{"formula": "orthorhombic MgBO2F", "sg": "Pbca", "case": "gap: G0W0, wavelength: 150, thickness: 500", "xc": "r2SCAN with independent particles and G0W0's gap, at long wavelengths", "n(0) (IPA)": 1.52, "Δn(ω→0) in the IPA": 0.014}
{"formula": "orthorhombic Mg2HfSe4", "sg": "Cmmm", "case": "gap: HSE06, wavelength: 589, thickness: 500", "xc": "r2SCAN+rVV10 with independent particles and HSE06's gap, at long wavelengths", "n(0) (IPA)": 2.66, "Δn(ω→0) in the IPA": 0.254}
{"formula": "monoclinic barium titanium trisulfide", "sg": "Cc", "case": "gap: own, wavelength: 589, thickness: 500", "lab value": "BaTiS3 (P63/mmc): refractive index = 2.61 (in the basal plane, polarised FTIR with ellipsometry); BaTiS3 (P63cm): size of the birefringence = 0.8 (at 4000 nm, polarised FTIR reflectance with ellipsometry)", "xc": "r2SCAN with independent particles and r2SCANh's gap, at long wavelengths", "n(0) (IPA)": 2.82, "Δn(ω→0) in the IPA": 0.346}
{"formula": "monoclinic TiMoO4F2", "sg": "P2_1/m", "case": "gap: HSE06, wavelength: 589, thickness: 500", "xc": "r2SCAN+rVV10 with independent particles and HSE06's gap, at long wavelengths", "n(0) (IPA)": 2.14, "Δn(ω→0) in the IPA": 0.174}
{"formula": "ThNI", "sg": "P4/nmm", "case": "gap: G0W0, wavelength: 589, thickness: 500", "xc": "r2SCAN with independent particles and G0W0's gap, at long wavelengths", "n(0) (IPA)": 2.31, "Δn(ω→0) in the IPA": 0.098}
{"formula": "rhombohedral SrCaSi2F12", "sg": "R-3m", "case": "gap: G0W0, wavelength: 157, thickness: 500", "xc": "r2SCAN with independent particles and G0W0's gap, at long wavelengths", "n(0) (IPA)": 1.40, "Δn(ω→0) in the IPA": 0.016}
{"formula": "monoclinic Cs2BaTiSe5", "sg": "P2_1", "case": "gap: HSE06, wavelength: 589, thickness: 500", "xc": "r2SCAN with independent particles and HSE06's gap, at long wavelengths", "n(0) (IPA)": 2.50, "Δn(ω→0) in the IPA": 0.459}
{"formula": "monoclinic Cs5GeO3(NH)(NH2)", "sg": "C2/m", "case": "gap: HSE06, wavelength: 589, thickness: 500", "xc": "r2SCAN with independent particles and HSE06's gap, at long wavelengths", "n(0) (IPA)": 1.75, "Δn(ω→0) in the IPA": 0.036}